In₂Y₃La, (110) film, film thickness ca. 9 Å, Miller–Bravais indices {10-10} in the hexagonal parent, Pb substitution at the outermost In positions; HSEsol; calculated bandgap energy 0.00 eV
ordered MgSe₀.₅Te₀.₅ (P3m1); HSE; calculated bandgap energy 2.65 eV
Cu₆Ir (P-1); HSE; calculated bandgap energy 0.00 eV
Pd₂PtY₃Mg₃ (P-62m), (10-10)-oriented surface, 19.0 Å slab; r²SCAN; calculated bandgap energy 0.00 eV
Y₄BSe₃ (Cmmm); GGA-PBEsol; calculated bandgap energy 0.00 eV
GaScMg (F-43m), (110)-oriented surface, 9.0 Å slab; GW (G0W0@r²SCAN); calculated bandgap energy 0.67 eV
AgMgBa, (001) film, ca. 9 Å thick, in the ordered crystal's own setting, outermost Ba sites occupied by Eu; HSE; calculated bandgap energy 0.00 eV
LaYInGa (F-43m), (110) surface, 10.5 Å film; GGA-PBEsol; calculated bandgap energy 0.00 eV
ordered Zr₀.₅Ti₀.₅Pd₃ (P6₃/mmc); HISS; calculated bandgap energy 0.00 eV
BiNi₂LaSb (P4/nmm), (100)-oriented surface, 4.5 Å slab; MS-PBEl; calculated bandgap energy 0.00 eV
ordered Cd₀.₅Hg₀.₅Te, (001) film, with a thickness of about 12 Å, orientation given in the ordered crystal's own axes; TASK; calculated bandgap energy 1.55 eV
RuCaBa₂O₆ (Fm-3m); HSEsol (remark: not the ground state); calculated bandgap energy 0.00 eV
Al2Si2O7 (P21/c); HSE; calculated bandgap energy 7.08 eV
CuBaAs (P-6m2); HSE; calculated bandgap energy 0.67 eV
CuAu-I-type GaAs₀.₅Sb₀.₅; HSE; calculated bandgap energy 0.66 eV; vs observed: GaAs0.5Sb0.5 (alloy, F-43m): band gap = 0.81 eV
V2MoMn (F-43m), (110) surface, 10.4 Å film; HSE; calculated bandgap energy 0.00 eV
ordered Hf₀.₈Zr₀.₂S₀.₈Se₁.₂ (Cm), sheet, 1 ML; HSE06+D3(BJ); calculated bandgap energy 1.44 eV
Al₅TaTi₄ (P2/m); GGA-PBEsol; calculated bandgap energy 0.00 eV
Cs₄TeHI (I4mm), (100)-oriented surface, 11.3 Å slab; GGA-PBEsol; calculated bandgap energy 1.55 eV
Pt₂TaMg (P4/mmm), (110)-oriented surface, 12.1 Å slab; GGA-PBEsol; calculated bandgap energy 0.00 eV
NiAs-type AlP, (11-20)-oriented surface, 7.2 Å slab; HSE; calculated bandgap energy 0.31 eV; vs observed: bulk AlP (F-43m): band gap = 2.45 eV (300 K, indirect absorption edge)
Rh₂FeTi₃ (P4/mmm); GGA-PBEsol; calculated bandgap energy 0.00 eV
LaMg₂As₂, (10-11) film, ca. 10 Å thick, in the ordered crystal's own setting, outermost As sites occupied by Bi; HISS; calculated bandgap energy 0.00 eV
KLaZr2O6 (C2/m); r²SCAN; calculated bandgap energy 4.27 eV